Computed values

Crystal; Space group; System; experimental value; Method; Remark; Result
AlCu3Ag4; Pmm2, No. 25; +3% (100) biaxial strain; -; EAM (force field); -; "strain energy 14.53 meV/atom; mean in-plane stress σ∥ (positive = tensile) 4.986 GPa"
YZnSn; Ima2; on the lattice of LaZnSn; -; PBEsol; -; calculated E_gap 0.0 eV
GeHf2O6; C2; -; -; PBE; doubtful; hole effective mass (harmonic mean over directions) 3.323 m₀
AlB2-type TaB2; P6/mmm; -; shear modulus = 228 GPa (powder), Young's modulus = 551 GPa (powder); r2SCAN; -; "density of states within about 0.2 eV of the Fermi energy 0.319 states/eV per atom; ⟨vF⟩ 9.110 10⁵ m/s; G_VRH 208.3 GPa; modulus of elasticity (Hill average) 512.5 GPa; second-order elastic constant C11 624.1 GPa; second-order elastic constant C12 152.0 GPa"
Pt2CoSi6; I4/mmm, No. 139; shear strain of +6.75% between the [100] and [001] directions; -; PBEsol; -; "average nearest-neighbour interatomic distance 2.376 Å; d_min(Co–first shell) 2.315 Å; first-shell Co bond distance (max.) 2.350 Å"
Pt2IrPd3Ge3; Pm, No. 6; -3% (010) biaxial strain; -; r2SCAN; -; volume per atom 15 Å³/atom
Mg2VIr5C2; P4/mbm; -; -; PBE; -; total magnetic moment per atom 0.0 μB per atom
HfTi2Ta3N6; Pmm2; +1.5% uniaxial strain along [001]; -; r2SCAN; -; "density of states within about 0.4 eV of the Fermi energy 0.386 states/eV per atom; strain energy 2.638 meV/atom; σ_uniaxial (tensile > 0) 4.882 GPa"
SiSn; P-6m2, No. 187; -; -; PBEsol; -; bulk modulus B0 62 GPa
magnesium titanium trioxide (MgTiO3); Pm-3m, No. 221; -; -; WC; -; electron effective mass m* 0.32 m₀
high-temperature clinoenstatite (MgSiO3); C2/c; +2% uniaxial strain along [001]; unstrained MgSiO3 (enstatite, Pbca): band gap = 8.8 eV (300 K, normal-incidence specular reflectance); PBEsol0; -; calculated smallest valence-to-conduction band gap at the same k-point 6.998 eV
B4AsPN2; P-42m, No. 111; -; -; PBEsol; -; E_f -0.2 eV atom⁻¹
ScInO3; P3m1, No. 156; -; -; PBEsol; -; "lowest q = 0 optical phonon frequency ν_opt (minus sign if imaginary) 134.4 cm-1; average ε∞ 5.181"
SnFe2V; I4/mmm, No. 139; +1% (100) biaxial strain; -; PBE; -; "lattice parameter c 5.918 Å; ρ 8.453 g/cm³; average nearest-neighbour interatomic distance 2.600 Å; d_min(V–first shell) 2.597 Å; first-shell V bond distance (max.) 3.056 Å; ε⊥ (normal to the (100) plane) -0.776 %"
chalcopyrite MgSiN2; I-42d; -0.75% uniaxial strain along [110]; -; PBE; -; "strain energy 0.389 meV/atom; σ_uniaxial (tensile > 0) -1.493 GPa"
InS; -; sheet, +1.5% uniaxial strain along a shortest lattice vector; -; r2SCAN+D3(BJ); -; IP 6.6 eV